DFT results

Q: What does DFT-HSE06 give for Cs4Cu3Cd5Sb15 [R3]?
A: The calculated least direct gap is 1.08 eV.

Task: estimate the DFT-HSE06 result for KNa₂AgBr₄ [#119].
Answer: calculated least direct gap 4.45 eV

Q: What does DFT-HSE06 give for ZrTiS₄ [#10]?
A: The calculated least direct gap is 1.35 eV.

Task: estimate the DFT-HSE06 result for LiSr₂AgSb₂ [#187].
Answer: calculated least direct gap 1.31 eV

Task: estimate the DFT-r2SCAN result for Na2CdZnF6 [P21/c].
Answer: calculated least direct gap 4.52 eV

Task: estimate the DFT-HSE06 result for Li7Au2N3 [R-3m].
Answer: calculated least direct gap 1.54 eV

Task: estimate the DFT-HSE06 result for LiZnO [#166].
Answer: calculated least direct gap 2.05 eV

Q: What does DFT-PBEsol give for potassium cyanate [#62]?
A: The calculated least direct gap is 4.49 eV.

Q: What does DFT-HSE06 give for potassium diiodoaurate [#121]?
A: The calculated least direct gap is 3.52 eV and the calculated band gap with spin-orbit coupling is 2.91 eV.

Q: What does DFT-HSE06 give for Rb(AsF₃)(BF₄) [#146]?
A: The calculated least direct gap is 8.12 eV.

Q: What does DFT-HSE06 give for InC2N3 [P-1]?
A: The calculated least direct gap is 2.73 eV.

Q: What does DFT-HSE06 give for SnClF [P4/nmm]?
A: The calculated least direct gap is 3.88 eV.

Q: What does DFT-HSE06 give for alpha-lithium gallate [#166]?
A: The calculated least direct gap is 6.12 eV.
Experiment gives LiGaO2 (Pna21) a band gap of 5.6 eV (powder, optical band gap).

Q: What does DFT-HSE06 give for Pb₂CuIn₃S₇ [#8]?
A: The calculated least direct gap is 1.79 eV.

Task: estimate the DFT-HSE06 result for Sb₂O₂IBr [#8].
Answer: calculated least direct gap 3.19 eV

Task: estimate the DFT-HSE06 result for orthorhombic lanthanum tantalate.
Answer: calculated least direct gap 5.19 eV, density 7.76 g/cm³ and energy above competing phases 7 meV/atom

Task: estimate the DFT-r2SCAN result for MgRh₂O₄ [#10].
Answer: calculated least direct gap 0.96 eV

Q: What does DFT-HSE06 give for SrCa₂(O₂)₃ [#139]?
A: The calculated least direct gap is 4.83 eV.

Q: What does DFT-HSE06 give for SrIn2As2 [P63/mmc]?
A: The calculated least direct gap is 0.18 eV and the density is 5.44 g/cm³.

Task: estimate the DFT-HSE06 result for Li₄MnVO₈ [#216].
Answer: calculated least direct gap 2.05 eV

Q: What does DFT-HSE06 give for K₂LiAlH₃F₃ [#166]?
A: The calculated least direct gap is 4.79 eV.

Task: estimate the DFT-HSE06 result for (HF)₄(ClF) [#1].
Answer: calculated least direct gap 4.47 eV

Q: What does r²SCAN+rVV10 give for TiSnO₄ [#12]?
A: The calculated least direct gap is 3.53 eV.

Task: estimate the DFT-HSE06 result for Na2HgSnTe4 [I-42m].
Answer: calculated least direct gap 0.86 eV